| compound | symmetry | system | functional | remark | result | expt. |
|---|---|---|---|---|---|---|
| RbPdO6Br | P312 | - | r2SCAN | - | CBM effective mass 1.92 m₀ | - |
| Rb2NbSeBr3Cl2 | Fmm2 | - | PET-MAD-S 1.6 (machine-learned potential) | - | atomic volume 31.3 Å³ per atom | - |
| NaAuBaTeSe | P2, #3 | -2.4% uniaxial strain along [010] | M05-2X | - | theoretical minimum direct energy gap 5.460 eV | - |
| BaCu2Al | R-3m, #166 | - | PBEsol | - | near-Fermi-level density of states (DOS, window half-width ≈ 0.2 eV) 0.547 states/eV per atom; mean Fermi speed 5.401 10⁵ m/s | - |
| NiAgIn4 | P4/mmm, #123 | - | r2SCAN-L | - | atomic volume 22.2 Å³ per atom | - |
| Ca2MgN2 | C2/m | -1% biaxial strain in the (001) plane | HSE06 | - | lowest zone-centre optic mode frequency (negative when imaginary) 145.2 cm⁻¹ | - |
| IrAgCuGa | F-43m, #216 | - | HSE06 | - | lowest zone-centre optic mode frequency (negative when imaginary) 122.3 cm⁻¹ | - |
| AgCuAl2S4 | I-42m, #121 | - | r2SCAN | - | C13 66.64 GPa; C33 101.9 GPa; C44 34.53 GPa; ν_VRH 0.344; polycrystalline longitudinal sound velocity 5.625 km s⁻¹; polycrystalline transverse sound velocity 2.740 km s⁻¹ | - |
| Ca3ZnAl3Cd2 | P-62m | - | SevenNet-0 (machine-learned potential) | doubtful: it relaxed to a cell whose proportions differ from the given one's by over 8%; without LO-TO splitting | maximum zone-center phonon frequency (no LO-TO splitting) 256 cm⁻¹ | - |
| BaSrCuSb2 | Cmc21, #36 | - | PBEsol | - | lowest zone-centre optic mode frequency (negative when imaginary) 43.33 cm⁻¹ | - |
| MoO2Br2 | Cc, #9 | - | SCAN+rVV10 | - | theoretical E_g 1.52 eV | - |
| HgPbSe2 | Cm, #8 | at 4 GPa | PET-OMat-S+D3(BJ) (machine-learned potential) | - | lowest zone-centre optic mode frequency (negative when imaginary) 23.50 cm⁻¹ | - |
| CdHgZn2S4 | R3m, #160 | - | PBEsol | - | atomic volume 22.0 Å³ per atom | - |
| LiBaScAs2 | I-4m2, #119 | - | MACE-MPA-0 (machine-learned potential) | - | C44 11.59 GPa; ν_VRH 0.312; polycrystalline longitudinal sound velocity 3.862 km s⁻¹; polycrystalline transverse sound velocity 2.020 km s⁻¹; elastic-constant Debye temperature T_D 229.5 K | - |
| Cr2RuIr5 | I4/mmm | - | r2SCAN | doubtful | near-Fermi-level density of states (DOS, window half-width ≈ 0.4 eV) 0.732 states/eV per atom; degree of spin polarisation around E_F 25.45 %; frequency of the highest optical mode at Γ in the computed cell 232.1 cm⁻¹; largest on-site spin moment 2.425 Bohr magnetons | - |
| In2SSe2 | Imm2, #44 | - | DD-RSH-CAM | - | theoretical minimum direct energy gap 2.026 eV | - |
| GaAlP2 | I-42d, #122 | - | HSE06 | - | atomic volume 20.5 Å³ per atom | - |
| YNbS4 | P2/c, #13 | - | r2SCAN | - | theoretical E_g 0.97 eV | - |
| Fr2NaGaClF5 | I4mm, #107 | - | r2SCAN | doubtful: the cell and its end members may not have kept one structure | ΔE_mix vs. Fm-3m Fr2NaGaF6 and Fm-3m Fr2NaGaCl6 49.33 meV per atom | - |
| TaVTi4Ga2 | I4/mmm | - | PBEsol+DMFT | - | largest lasting magnetic moment of any d shell in the paramagnetic regime 1.247 Bohr magnetons; maximum instantaneous local moment of a d shell 2.199 Bohr magnetons; mass enhancement m*/m 1.639 | - |
| Ti2Pt3 | C2/m, #12 | - | MACE-MPA-0 (machine-learned potential) | - | atomic volume 15.6 Å³ per atom | - |
| Ga4BSb5 | Imm2, #44 | - | HSE06 | - | atomic volume 26.4 Å³ per atom | - |
| In4AlPAs4 | Imm2, #44 | - | PBEsol | - | enthalpy of formation -0.24 eV atom⁻¹ | - |
| Ru4Ni2AlIn5 | I4/mmm, #139 | - | r2SCAN | - | enthalpy of formation -0.13 eV atom⁻¹ | - |
| TaNbWMo | P4mm | - | r2SCAN | - | resistivity–mean free path product in the basal plane 7.080 10⁻¹⁶ Ω m²; ρ × λ parallel to the c axis 7.511 10⁻¹⁶ Ω m² | - |
| 1:2 ordered perovskite Ba3CaTa2O9 | - | - | G0W0+BSE | - | binding energy of the first direct exciton 0.655 eV; refractive index n at 589 nm with electron-hole interaction 2.152 | - |
| CaSiSeO6 | P312, #149 | - | HISS+SOC | doubtful | hole effective mass (harmonic mean over directions) 3.077 m₀ | - |
| CdHg3Tl4Cl4 | I-42m, #121 | - | PBEsol | - | enthalpy of formation -0.59 eV atom⁻¹ | - |
| theta-Al2O3 | C2/m, #12 | - | PBEsol | - | atomic volume 9.4 Å³ per atom | volume 9.37 Å³/atom (diffraction) |
| AgGaSe2 | P-4m2, #115 | +0.8% uniaxial strain along [110] | r2SCAN | - | lowest zone-centre optic mode frequency (negative when imaginary) 39.76 cm⁻¹; directionally averaged lattice thermal conductivity κ_L at 300 K 1.579 W/(m K); phonon thermal conductivity perpendicular to the c-axis at 300 K 1.849 W/(m K); κ_L along the c axis at 300 K 1.039 W/(m K); κ_l,avg (300 K, no isotope scattering) 1.589 W/(m K) | unstrained AgGaSe2 (I-42d): thermal conductivity 1.1 W/(m K) (single crystal, in the basal plane), thermal conductivity 1 W/(m K) (single crystal, along c); unstrained AgGaSe2 (chalcopyrite, I-42d): thermal conductivity 1 W/(m K) |
| CsHgInCl6 | P312, #149 | - | PET-MAD-S 1.6 (machine-learned potential) | - | enthalpy of formation -1.42 eV atom⁻¹ | - |
| BaSbAs | P3m1, #156 | - | r2SCAN | doubtful | mean Fermi speed 6.522 10⁵ m/s; ρ × λ parallel to the c axis 237.9 10⁻¹⁶ Ω m² | - |